Calculated properties

With r²SCAN, static, by perturbation theory, we obtain for antimony trioxide (R32) a static powder d_eff of 0.98 pm/V and a max. static d_eff (all polarizations parallel) of 1.42 pm/V. Calculations on niobium oxyphosphate (Imm2) with r2SCAN yield a ρ of 4.03 g/cc, a formation energy ΔEcp relative to the most competing phases of 21 meV atom⁻¹ and an E_coh of 6.10 eV per atom. Calculations on TlGeIBr₂ (Cm) with r²SCAN+rVV10 yield a conduction-band density of states effective mass of 0.58 m_0, a lightest principal electron mass of 0.07 m_0, a largest principal value of the conduction-band effective mass tensor of 1.09 m_0, a vertical energy gap from the conduction band edge to the next band up of 0.40 eV, a DOS effective mass md* for holes of 0.13 m_0 and a minimum eigenvalue of the hole effective-mass tensor of 0.09 m_0. With PBEsol, we obtain for TiPd₃ (I4/mmm) a net magnetization of 0.00 Bohr magnetons per atom. With r2SCAN, we obtain for Mo₂CH (I4₁/amd) a ΔHf of -0.08 eV per atom. Calculations on zirconium silicon sulfide (I4/mmm) with PBEsol yield an electron-phonon-coupling-weighted log-average phonon energy of 27.0 meV and a λ⟨ω²⟩ of 285 meV². With r2SCAN, we obtain for ReSiN2 (R-3m) a ρ of 9.20 g/cc, a formation energy ΔEcp relative to the most competing phases of -2 meV atom⁻¹, an E_coh of 6.23 eV per atom and a Fermi-level density of states of 0.41 per eV per atom. With r²SCAN+rVV10, we obtain for BaSrSiSe₄ (P2₁) a formation energy ΔEcp relative to the most competing phases of -10 meV atom⁻¹. Calculations on Li₆NiSi₂ (P3m1) with r2SCAN yield a maximum phonon frequency ω_max at the Gamma point (no NAC) of 501 cm^-1, a lowest optical phonon frequency of 124 cm^-1 and a root-mean-square vibrational frequency of 326 cm^-1. With r²SCAN+rVV10, we obtain for potassium hexafluorobismuthate (Ia3̄) a ρ of 4.58 g/cc, a formation energy ΔEcp relative to the most competing phases of 13 meV atom⁻¹ and an E_coh of 3.51 eV per atom. Calculations on Ge4Te3S (R3m) with r2SCAN yield a CBM effective mass of 0.38 m_0. Calculations on NaBa₂O (Cmme) with r²SCAN+rVV10, for the best-conducting or the mean polarisation yield a lowest plasmon excitation energy (polarization-averaged or polarized along the best-conducting direction) of 3.09 eV. Calculations on PdAs (P6₃/mmc) with r2SCAN yield an atomic volume of 17.4 Å³/atom. With HSE06, we obtain for ordered GaAs₀.₇₅P₀.₂₅ (P4̄3m) a computed energy band gap of 1.76 eV. Experiment gives GaAs0.75P0.25 (alloy, F-43m) a band gap of 1.72 eV (film, photoluminescence). With r²SCAN, from the optical spectrum, we obtain for MgAu₂Sn₂ (P4̄m2) a Drude plasma frequency of 6.23 eV. Calculations on Rb₂CdCl₂F₂ (I4/mmm) with r²SCAN+rVV10 yield a ΔHf of -2.42 eV per atom. Calculations on Ca2CdUO6 (P21/c) with r2SCAN yield a net magnetization of 0.00 Bohr magnetons per atom. With PBEsol, quasi-harmonic to first order, we obtain for ScZr₅ (P6̄2m) an average linear thermal expansion coefficient at room temperature (PBEsol) of 6.6 10⁻⁶/K, a DFT-PBEsol average linear TEC in the range 300–1000 K of 7.0 10⁻⁶/K, a mode-averaged Grüneisen parameter at room temperature calculated with the PBEsol functional of 0.99 and an isochoric thermal pressure coefficient at room temperature calculated with the PBEsol functional of 1.79 MPa/K. Calculations on BaOs₄Bi₁₂ (Im3̄) with a learned potential, quasi-harmonic to first order, on a structure that the potential relaxed and DFT didn't yield a coefficient of linear thermal expansion parallel to c at room temperature (machine learning force field) of 9.4 10⁻⁶/K. Calculations on rhombohedral cesium lead fluoride with a switching path (energies and Berry phases in r²SCAN) yield a theoretical polarization switching field of 26.0 MV/cm. Calculations on Li₅VB₄ (R3̄m) with r2SCAN yield a ΔHf of -0.34 eV per atom. With r²SCAN+rVV10 with independent particles and HSE06's gap, where absorption reaches 1 per μm, we obtain for PtRhSBr₅ (P1̄) (gap: HSE06, wavelength: 589, thickness: 500) (remark: by direct transitions alone, 0.17 eV above the indirect gap) an absorption onset (α = 1 μm⁻¹) of 1.97 eV. With PBEsol, we obtain for Li₂IrGa (F4̄3m) an electron-phonon resistivity at 300 K of 6.8 μΩ·cm. Calculations on Cs₃AuSn₄ (Pmmn) with r2SCAN yield a net magnetization of 0.00 Bohr magnetons per atom.